C26H26Br2N4O2 (P-1): theory against experiment

Volume: calculated: r²SCAN+rVV10 9.68 Å³/atom | lab: 10.23 Å³/atom (173 K, diffraction)